Simulation summary

| Compound | Space group | expt. | Theory | Result |
|---|---|---|---|---|
| TiNa4Se4 | #114 | TiNa4Se4 (C2/c): volume 25.60 Å³/atom (diffraction) | DFT-r2SCAN | volume 26.0 Å³ per atom |
| SnPtPdO6 | #146 | - | r2SCAN+rVV10 | net magnetic moment 0.00 μB per atom |